First-principles data

Task: estimate the PBEsol+D3(BJ) result for carbon disulfide in #194 (at 1.5 GPa).
Answer: density of states within about 0.2 eV of the Fermi level 0.611 states/eV per atom

Task: estimate the r²SCAN result for Sn₇S₂Se₂Te₃ in #166 (-1.2% biaxial strain in the (0001) plane).
Answer: energy relative to the unstrained cell 1.872 meV/atom and mean in-plane stress, positive in tension -0.884 GPa

Task: estimate the PBEsol result for α-tungsten(VI) oxide in #130 (+1.5% uniaxial strain along [001]).
Answer: onset of strong absorption (10 per μm) 1.927 eV

Task: estimate the OFR2 result for LaOs₂Cd₂C in #123.
Answer: volume 17.8 Å³/atom

Q: What does GFN1-xTB (tight binding) give for PbGe9 in I-4m2 (+1% biaxial strain in the (100) plane)?
A: The volume is 26.1 Å³/atom.

Task: estimate the PBEsol result for CsRb₂MnO₄ in #121 (at 1.5 GPa).
Answer: volume 20.2 Å³/atom

Q: What does r²SCAN give for CaMg₂Pt in #63?
A: The density is 5.200 g/cm³, the mean distance to the nearest neighbour is 2.809 Å, the lattice constant a is 4.266 Å, the lattice constant b is 10.55 Å, the lattice constant c is 8.054 Å and the mean distance from the Pt site to its 9 nearest neighbours is 2.848 Å.

Task: estimate the PBEsol result for LiSr₂RuO₆ in #87 (remark: doubtful; without LO-TO splitting).
Answer: highest zone-center phonon frequency 735 cm-1

Task: estimate the vdW-DF2 result for KAg2PCl6 in R3 (+1% biaxial strain in the (0001) plane) (remark: doubtful).
Answer: hole mass (harmonic mean over directions) 2.023 m_e

Task: estimate the r²SCAN result for CsGaTe₂ in #40.
Answer: formation energy -0.85 eV/atom

Q: What does MGGAC give for Mg₂CdSn₃O₆ in #8 (+2.25% shear strain between [100] and [010])?
A: The computed smallest direct gap is 2.423 eV.

Q: What does PET-MAD-S 1.6 (machine-learned potential) give for ScPt₂Zn in #225?
A: The lowest optical phonon at the zone centre (negative if imaginary) is 81.75 cm⁻¹.

Q: What does PET-MAD-S 1.6 (machine-learned potential) give for CsGeH in P21/m (remark: without LO-TO splitting)?
A: The highest zone-center phonon frequency is 1732 cm-1.

Q: What does LAK give for Y6Al2CN in P4/mmm?
A: The computed band gap is 0.00 eV.

Q: What does r²SCAN give for CuMoO4-III in P-1?
A: The lattice constant a is 4.733 Å, the lattice constant b is 4.867 Å, the lattice constant c is 5.861 Å, the density is 5.568 g/cm³, the mean distance to the nearest neighbour is 1.838 Å and the shortest distance from Cu to its first shell of neighbours is 1.938 Å.
In the lab, it shows a = 4.737, b = 4.872, c = 5.864 Å (crystal structure determination, on the paper's own axes).

Q: What does WC give for Mg₃NbAu₄ in #123?
A: The computed band gap is 0.00 eV.